DFT results

GaAs (P42/mnm) by CHGNet 0.3.0 (machine-learned potential) => mean atomic volume 25.0 Å³/atom [expt.: GaAs (F-43m): volume 22.59 Å³/atom (diffraction)]
tetragonal cesium superoxide (#139) by CHGNet 0.3.0 (machine-learned potential) => mean atomic volume 25.5 Å³/atom [expt.: volume 24.55 Å³/atom (diffraction)]
Cd2SSe (I-42d) by PET-OMat-S+D3(BJ) (machine-learned potential) => mean atomic volume 26.9 Å³/atom
SnSi₄C₃Ge₂ (#44) by r²SCAN+rVV10 => mean atomic volume 16.0 Å³/atom
Mg2BeS2Se (I4mm) by PET-OMat-S+D3(BJ) (machine-learned potential) => mean atomic volume 16.5 Å³/atom
BaNi₃ (#166) by SevenNet-l3i5 (machine-learned potential) => mean atomic volume 19.1 Å³/atom
Sc₂ZrIn (#139) by r2SCAN => mean atomic volume 22.7 Å³/atom
MgCdZn₂Se₄ (#8) by PBEsol => mean atomic volume 24.7 Å³/atom